Computed values

| Crystal | Space group | Functional | Remark | Result | experiment |
|---|---|---|---|---|---|
| hexagonal lanthanum chloride | - | PET-OMAD-S (machine-learned potential) | without LO-TO splitting | highest Γ-point phonon frequency 211 1/cm | highest zone-centre phonon 217 cm⁻¹ (Raman scattering) |
| trigonal WSiC2 | P3m1 | r2SCAN | - | mean density of states in a window of roughly ±0.2 eV centred on EF 0.251 states/eV per atom; average Fermi velocity 4.900 10⁵ m/s; free-carrier plasma energy averaged over all directions 3.853 eV; bare in-plane plasma frequency ωp,ab 3.838 eV; ωp ∥ c 3.883 eV; ρ0λ averaged over transport directions 17.47 10⁻¹⁶ Ω m² | - |